Simulation summary

1. ordered Ta0.5Nb1.5Ni [Amm2], (100) plane strained biaxially by -1.6%: r2SCAN mean atomic volume 15 Å^3/atom
2. CsZnAs [P-6m2]: HSE06 mean atomic volume 31 Å^3/atom
3. LaTa2Ir2 [I4/mmm]: HSE06 mean atomic volume 21 Å^3/atom
4. Au2ZnGe [Fm-3m]: rSCAN mean atomic volume 17 Å^3/atom
5. CsAu3Te2 [P-3m1]: rMS-RPBEl mean atomic volume 46 Å^3/atom
6. CaFe2O4-type strontium indate, -1.2% axial strain in the [001] direction: r2SCAN+rVV10 mean atomic volume 13 Å^3/atom [experiment: unstrained SrIn2O4 (Pnma): volume 13.10 Å³/atom (diffraction)]
7. Mg4ZnCd3Al4 [P-43m]: PBEsol mean atomic volume 21 Å^3/atom
8. ordered Cd0.5Zn0.5Se [R3m], (0001) plane strained biaxially by +1%: Stillinger-Weber (force field) mean atomic volume 25 Å^3/atom